Simulation summary

In experiments on Ag (P63/mmc), the volume is 17.81 Å³/atom (diffraction). When hcp silver [P6₃/mmc, #194] is calculated with PBE+D3(BJ), the average volume per atom is 17 Å³ per atom. We ran DFT-PBEsol on NiAs-type ScTe [P63/mmc] (+2% biaxial strain in the (0001) plane) and found that its lowest ω_opt(Γ) (< 0 if imaginary) is 119.5 cm-1. When ZrNbB4 [P6/mmm] is calculated with LAK, the formation energy per atom is -0.9 eV atom⁻¹. We ran HSE06@PBE on anhydrite II (calcium sulfate) and found that its calculated Eg^dir is 8.633 eV. When a 2D form of bismuth telluride is calculated with r2SCAN+SOC, the E_vac − E_VBM is 5.5 eV. When CdSn2ZnO4 [P4mm] is calculated with PBE+D3(BJ), the density is 6.502 g cm⁻³, the nearest-neighbor distance averaged over all atoms is 2.159 angstrom, the length of lattice vector a is 3.953 angstrom, the c-axis length is 7.830 angstrom and the average Cd-site bond length (4 nearest neighbors) is 2.235 angstrom. We ran DFT (r2SCAN) on RhCr₂P₂O₁₀ [P2₁/c, #14] and found that its maximum site-projected spin moment is 2.750 Bohr magnetons. When titanium nitride [P6₃/mmc, #194] is calculated with DFT-PBE, the N(E) within ~0.2 eV of EF is 0.444 states/eV per atom. We ran DFT-PBE on Ge₃SSeTe [Cm, #8] (applied [010]–[001] shear of +4.5%) and found that its strain energy per atom is 6.785 meV/atom and its tangential stress is 1.970 GPa. When NbTaP₂ [P3m1, #156] is calculated with WC, the N(E) within ~0.4 eV of EF is 0.576 states/eV per atom. As measured, Co5La (P6/mmm) has a = 5.108, c = 3.95 Å (degassed, hydrogen removed) and a density of 8.03 g/cm³ (X-ray density). We ran DFT-PBEsol on CaCu5-type Co₅La and found that its length of lattice vector a is 4.945 angstrom, its c-axis length is 3.939 angstrom, its density is 8.631 g cm⁻³ and its nearest-neighbor distance averaged over all atoms is 2.503 angstrom. When ZrV3N4 [Cmmm] is calculated with PET-OMat-S (machine-learned potential) (remark: not the ground state; without LO-TO splitting), the highest-frequency Γ mode without LO–TO splitting is 632 cm-1. We ran hybrid DFT (HSE06) on V₂GdLaO₆ [P4/mmm, #123] (remark: not the ground state) and found that its calculated VBM–CBM gap is 0.0 eV. When NbTa [P2₁/m, #11] is calculated with DFT-PBE, the average volume per atom is 18 Å³ per atom. We ran GFN1-xTB (tight binding) on AlGaIn₆N₈ [Pm, #6] (remark: without LO-TO splitting) and found that its highest-frequency Γ mode without LO–TO splitting is 493 cm-1. When PbAl2SnO6 [I-42m] is calculated with DFT-PBEsol, the average electron effective mass is 0.64 mₑ. We ran DFT-PBE on ZrTiPd2Sn2 [P-4m2] (at 4 GPa) and found that its average volume per atom is 20 Å³ per atom. In experiments on unstrained YPtSb (F-43m), the band gap is 0.16 eV (high-temperature resistivity). When half-Heusler yttrium platinum antimonide ((001)-plane biaxial strain: +2%) is calculated with hybrid DFT (HSE06), the calculated Eg^dir is 0.688 eV. When Sn2NbTiO6 [I4mm] is calculated with SevenNet-0 (machine-learned potential) (remark: doubtful: it relaxed to a cell whose proportions differ from the given one's by over 8%), the incompressibility is 49 GPa. In experiments on Si0.75Ge0.25 (diamond-type random alloy, Fd-3m), the highest zone-centre phonon is 502 cm⁻¹ (film, 300 K, Raman scattering). When GeSi3 [P2/m] (-0.5% uniaxial strain along [100]) is calculated with DFT-PBE (remark: without LO-TO splitting), the highest-frequency Γ mode without LO–TO splitting is 489 cm-1. We ran DFT (r2SCAN) on a sheet of NbS2 and found that its E_vac − EF is 6.2 eV. When SnCdCu₂O₄ [C2/m, #12] ((001)-plane biaxial strain: +1%) is calculated with DFT-PBE, the calculated VBM–CBM gap is 0.0 eV. When L10 titanium aluminide (+2% strain along the [100] axis, no transverse cell relaxation) is calculated with DFT-PBEsol (remark: without LO-TO splitting), the highest-frequency Γ mode without LO–TO splitting is 301 cm-1. We ran PBE+D4 on Sr₂SeSO₂ [Cc, #9] ((001)-plane biaxial strain: +2%) and found that its strain energy per atom is 5.064 meV/atom and its average in-plane stress (tensile positive) is 1.812 GPa.